Calculated properties

Boltzmann equation in r²SCAN gives In2Si2O7 [P2_1/c, no. 14] a share of the lattice thermal conductivity that is tunnelling between modes at 300 K by the Boltzmann equation in r2SCAN of 4.26 %, a ratio of the lattice thermal conductivity in r2SCAN at 300 K in the best direction to that in the worst of 1.33, a lattice thermal conductivity in r2SCAN at 300 K in the worst direction of 6.08 W/(m K), a mean width of the phonons, as a share of their frequency, in r2SCAN at 300 K of 1.6 % and a mean lattice thermal conductivity at 300 K by the Boltzmann equation in r2SCAN of 6.82 W/(m K). Boltzmann equation in r²SCAN+rVV10 predicts that wurtzite CdS has a share of the lattice thermal conductivity that is tunnelling between modes at 300 K by the Boltzmann equation in r2SCAN of 0.42 %, a ratio of the lattice thermal conductivity in r2SCAN with dispersion forces at 300 K in the best direction to that in the worst of 1.08, a lattice thermal conductivity in r2SCAN with dispersion forces at 300 K in the worst direction of 10.42 W/(m K), a mean width of the phonons, as a share of their frequency, in r2SCAN with dispersion forces at 300 K of 0.9 % and a mean lattice thermal conductivity at 300 K by the Boltzmann equation in r2SCAN of 10.70 W/(m K). In the lab, CdS (P63mc) shows a thermal conductivity of 20 W/(m K) (300 K, approximate). Boltzmann equation in r²SCAN gives ZnBeGe2N4 [I-4, no. 82] a share of the lattice thermal conductivity that is tunnelling between modes at 300 K by the Boltzmann equation in r2SCAN of 0.20 %, a ratio of the lattice thermal conductivity in r2SCAN at 300 K in the best direction to that in the worst of 1.22, a lattice thermal conductivity in r2SCAN at 300 K in the worst direction of 47.36 W/(m K), a mean width of the phonons, as a share of their frequency, in r2SCAN at 300 K of 0.3 % and a mean lattice thermal conductivity at 300 K by the Boltzmann equation in r2SCAN of 50.84 W/(m K). Boltzmann equation in r²SCAN gives ZnInGaO4 [R3m, no. 160] a share of the lattice thermal conductivity that is tunnelling between modes at 300 K by the Boltzmann equation in r2SCAN of 0.99 %, a ratio of the lattice thermal conductivity in r2SCAN at 300 K in the best direction to that in the worst of 1.51, a lattice thermal conductivity in r2SCAN at 300 K in the worst direction of 16.75 W/(m K), a mean width of the phonons, as a share of their frequency, in r2SCAN at 300 K of 1.4 % and a mean lattice thermal conductivity at 300 K by the Boltzmann equation in r2SCAN of 22.39 W/(m K). Boltzmann equation in r²SCAN+rVV10 gives ordered Mg0.5Hg0.5Te [R3m, no. 160] a share of the lattice thermal conductivity that is tunnelling between modes at 300 K by the Boltzmann equation in r2SCAN of 5.48 %, a ratio of the best direction's lattice thermal conductivity to the worst's at 300 K by the Boltzmann equation in r2SCAN of 1.57, a lattice thermal conductivity in r2SCAN with dispersion forces at 300 K in the worst direction of 1.13 W/(m K), a mean width of the phonons, as a share of their frequency, at 300 K by the Boltzmann equation in r2SCAN of 5.80 % and a mean lattice thermal conductivity at 300 K by the Boltzmann equation in r2SCAN of 1.56 W/(m K). Boltzmann equation in r²SCAN+D4 predicts that 2H-WSe2 has a share of the lattice thermal conductivity that is tunnelling between modes at 300 K by the Boltzmann equation in r2SCAN of 0.09 %, a mean lattice thermal conductivity at 300 K by the Boltzmann equation in r2SCAN of 38.82 W/(m K), a mean width of the phonons, as a share of their frequency, in r2SCAN with dispersion forces at 300 K of 0.2 %, a lattice thermal conductivity in its worst direction at 300 K by the Boltzmann equation in r2SCAN of 2.24 W/(m K) and a ratio of the lattice thermal conductivity in r2SCAN with dispersion forces at 300 K in the best direction to that in the worst of 25.5. As measured, it has a thermal conductivity of 40 W/(m K) (in the basal plane, 295 K, time-domain thermoreflectance). Boltzmann equation in r²SCAN gives stannite Cu2ZnSiTe4 [I-42m] a share of the lattice thermal conductivity that is tunnelling between modes at 300 K by the Boltzmann equation in r2SCAN of 1.00 %, a ratio of the best direction's lattice thermal conductivity to the worst's at 300 K by the Boltzmann equation in r2SCAN of 1.26, a lattice thermal conductivity in its worst direction at 300 K by the Boltzmann equation in r2SCAN of 7.30 W/(m K), a mean width of the phonons, as a share of their frequency, at 300 K by the Boltzmann equation in r2SCAN of 1.00 % and a mean lattice thermal conductivity at 300 K by the Boltzmann equation in r2SCAN of 8.56 W/(m K). Boltzmann equation in r²SCAN gives Zn3Ga2Se6 [R3, no. 146] a share of the lattice thermal conductivity that is tunnelling between modes at 300 K by the Boltzmann equation in r2SCAN of 1.72 %, a ratio of the best direction's lattice thermal conductivity to the worst's at 300 K by the Boltzmann equation in r2SCAN of 1.18, a lattice thermal conductivity in its worst direction at 300 K by the Boltzmann equation in r2SCAN of 5.74 W/(m K), a mean width of the phonons, as a share of their frequency, at 300 K by the Boltzmann equation in r2SCAN of 1.28 %, a mean lattice thermal conductivity at 300 K by the Boltzmann equation in r2SCAN of 6.09 W/(m K) and a mean lattice thermal conductivity in r2SCAN at 300 K in grains of 20 nm of 1.31 W/(m K). Boltzmann equation in r²SCAN+rVV10 predicts that Te2SeO7 [Pmn21] has a share of the lattice thermal conductivity that is tunnelling between modes at 300 K by the Boltzmann equation in r2SCAN of 15.00 %, a ratio of the lattice thermal conductivity in r2SCAN with dispersion forces at 300 K in the best direction to that in the worst of 1.74, a mean width of the phonons, as a share of their frequency, in r2SCAN with dispersion forces at 300 K of 2.8 % and a mean lattice thermal conductivity at 300 K by the Boltzmann equation in r2SCAN of 1.64 W/(m K). Boltzmann equation in r²SCAN gives Rb4HfO4 [P2_1/c, no. 14] a share of the lattice thermal conductivity that is tunnelling between modes at 300 K by the Boltzmann equation in r2SCAN of 40.52 %, a ratio of the best direction's lattice thermal conductivity to the worst's at 300 K by the Boltzmann equation in r2SCAN of 1.19, a lattice thermal conductivity in r2SCAN at 300 K in the worst direction of 0.71 W/(m K), a mean width of the phonons, as a share of their frequency, at 300 K by the Boltzmann equation in r2SCAN of 5.78 % and a mean lattice thermal conductivity at 300 K by the Boltzmann equation in r2SCAN of 0.76 W/(m K). Boltzmann equation in r²SCAN+rVV10 gives AlSe [R3m, no. 160] a share of the lattice thermal conductivity that is tunnelling between modes at 300 K by the Boltzmann equation in r2SCAN of 0.12 %, a ratio of the best direction's lattice thermal conductivity to the worst's at 300 K by the Boltzmann equation in r2SCAN of 18.25, a lattice thermal conductivity in its worst direction at 300 K by the Boltzmann equation in r2SCAN of 1.92 W/(m K), a mean width of the phonons, as a share of their frequency, at 300 K by the Boltzmann equation in r2SCAN of 0.61 %, a mean lattice thermal conductivity at 300 K by the Boltzmann equation in r2SCAN of 23.96 W/(m K) and a mean lattice thermal conductivity in r2SCAN with dispersion forces at 300 K in grains of 20 nm of 4.65 W/(m K). Boltzmann equation in r²SCAN predicts that Ra5Nb4O15 [P-3m1, no. 164] has a share of the lattice thermal conductivity that is tunnelling between modes at 300 K by the Boltzmann equation in r2SCAN of 37.01 %, a ratio of the best direction's lattice thermal conductivity to the worst's at 300 K by the Boltzmann equation in r2SCAN of 1.38, a lattice thermal conductivity in r2SCAN at 300 K in the worst direction of 1.19 W/(m K), a mean width of the phonons, as a share of their frequency, at 300 K by the Boltzmann equation in r2SCAN of 5.90 % and a mean lattice thermal conductivity at 300 K by the Boltzmann equation in r2SCAN of 1.49 W/(m K). Boltzmann equation in r²SCAN+rVV10 gives ZrOTe [P4/nmm] a share of the lattice thermal conductivity that is tunnelling between modes at 300 K by the Boltzmann equation in r2SCAN of 1.10 %, a ratio of the best direction's lattice thermal conductivity to the worst's at 300 K by the Boltzmann equation in r2SCAN of 6.50, a lattice thermal conductivity in its worst direction at 300 K by the Boltzmann equation in r2SCAN of 2.09 W/(m K), a mean width of the phonons, as a share of their frequency, at 300 K by the Boltzmann equation in r2SCAN of 1.75 % and a mean lattice thermal conductivity at 300 K by the Boltzmann equation in r2SCAN of 9.77 W/(m K). Boltzmann equation in r²SCAN gives alpha-quartz BeF2 [P3121] a share of the lattice thermal conductivity that is tunnelling between modes at 300 K by the Boltzmann equation in r2SCAN of 16.26 %, a ratio of the best direction's lattice thermal conductivity to the worst's at 300 K by the Boltzmann equation in r2SCAN of 1.51, a lattice thermal conductivity in its worst direction at 300 K by the Boltzmann equation in r2SCAN of 2.36 W/(m K), a mean width of the phonons, as a share of their frequency, at 300 K by the Boltzmann equation in r2SCAN of 3.98 % and a mean lattice thermal conductivity in r2SCAN at 300 K of 2.8 W/(m K). Boltzmann equation in r²SCAN predicts that ilmenite-type CaSnO3 has a share of the lattice thermal conductivity that is tunnelling between modes at 300 K by the Boltzmann equation in r2SCAN of 2.00 %, a ratio of the best direction's lattice thermal conductivity to the worst's at 300 K by the Boltzmann equation in r2SCAN of 1.45, a lattice thermal conductivity in its worst direction at 300 K by the Boltzmann equation in r2SCAN of 9.54 W/(m K), a mean width of the phonons, as a share of their frequency, at 300 K by the Boltzmann equation in r2SCAN of 1.50 %, a mean lattice thermal conductivity at 300 K by the Boltzmann equation in r2SCAN of 12.39 W/(m K) and a mean lattice thermal conductivity in r2SCAN at 300 K in grains of 20 nm of 4.08 W/(m K). Measurements on CaSnO3 (Pnma) find a thermal conductivity of 0.0333 W/(cm K) (ceramic, 338.6 K, sample density 5.08 g/cm3, water absorption 0.57%, longitudinal heat flow). Boltzmann equation in r²SCAN predicts that BaHfN2 [P4/nmm, no. 129] has a share of the lattice thermal conductivity that is tunnelling between modes at 300 K by the Boltzmann equation in r2SCAN of 2.93 %, a ratio of the best direction's lattice thermal conductivity to the worst's at 300 K by the Boltzmann equation in r2SCAN of 1.80, a lattice thermal conductivity in its worst direction at 300 K by the Boltzmann equation in r2SCAN of 4.21 W/(m K), a mean width of the phonons, as a share of their frequency, at 300 K by the Boltzmann equation in r2SCAN of 1.72 % and a mean lattice thermal conductivity at 300 K by the Boltzmann equation in r2SCAN of 6.44 W/(m K).